Computed values

Compound & Space group & System & lab value & Functional & Remark & Result \\
\hline
Zn$_{3}$Ta$_{2}$O$_{8}$ & C2/c & substitutional potassium impurity at the tantalum site, 1 in 4 & undoped Zn3Ta2O8 (C2/c): band gap = 4.5 eV (powder, UV-Vis diffuse reflectance) & DFT-PBEsol & doubtful & calculated widest gap near the Fermi level 1.897 eV \\
HgZn4S4Se & Imm2 & (100) surface, 7.8 Å film & - & DFT-PBEsol & - & ionization potential 5.67 eV \\
Ti$_{2}$MoAu & Fm$\bar{3}$m & neutral gold-on-titanium antisite, 32-atom cell, from the pure elements & - & MACE-MPA-0 (machine-learned potential) & - & defect formation energy 1.10 eV \\
Sc$_{2}$MnTeO$_{8}$ & Cmmm & neutral vacant scandium site, 24-atom cell & - & DFT-r2SCAN & - & net spin moment of the cell 3.026 μB; largest spin moment on one atom 2.299 μB \\